Cl4 Li2 Mg1 (space group Cmmm), same cell size and shape as Li2MgBr4 | RS-DDH | calculated band gap 8.3 eV
Au2 Bi1 In4 (space group I4mm) | LDA | calculated band gap 0.0 eV
Mo2 V3 (space group R-3m) | OFR2 | calculated band gap 0.0 eV
FeCoNi2 (space group Pmm2), +2.25% shear strain between [001] and [100] | vdW-DF-C09 | calculated band gap 0.0 eV
Pt10PbSi (space group Pmmm) | HISS | calculated band gap 0.0 eV
S3 Se1 Sn1 W1 (space group R3m) | r2SCAN+D3(BJ) (remark: doubtful: the gap is so narrow that the bands may be crossed or inverted) | calculated band gap 0.0 eV
Cu3 Ta13 (space group Amm2) | HSE06 | calculated band gap 0.0 eV
GaSbO4 (space group C2/m), +2.25% shear strain between [010] and [001] | HSE12 | calculated band gap 3.7 eV
Co1 Fe1 Pd6 (space group P4/mmm), (001)-plane biaxial strain: -2.25% | MS-B86bl | calculated band gap 0.0 eV
ilmenite-type ZnSnO3 (space group R-3), -1% [0001] uniaxial strain | r2SCAN | calculated band gap 2.2 eV; vs measured: unstrained ZnSnO3 (R-3): band gap 3.7 eV (powder, optical absorption)
Al2 As3 B3 Sb2 (space group Imm2) | HSE06 (remark: doubtful) | calculated band gap 0.2 eV
Cu1 In1 Se2 (space group R-3m), (0001) in-plane biaxial strain of +3%, no out-of-plane cell relaxation | r2SCAN | calculated band gap 0.0 eV; vs measured: unstrained Cu1 In1 Se2 (chalcopyrite, I-42d): band gap 1.0 eV (298 K)